calcite-type indium orthoborate by AM05 → computed bandgap energy 2.9 eV; vs lab value: band gap = 5.4 eV (powder)
Ga2Al2PAs3 [P-4m2] by r²SCAN → length of lattice vector a 3.980 Å, cell length c 11.21 Å
Co3Pd [Imm2], (100) surface plane, film thickness 6.4 Å by r²SCAN → E_vac − EF 4.4 eV
nickeline (NiAs) [P63/mmc] by revPBE → electronic DOS in a window of about ±0.4 eV centered on the Fermi energy 0.609 states/eV per atom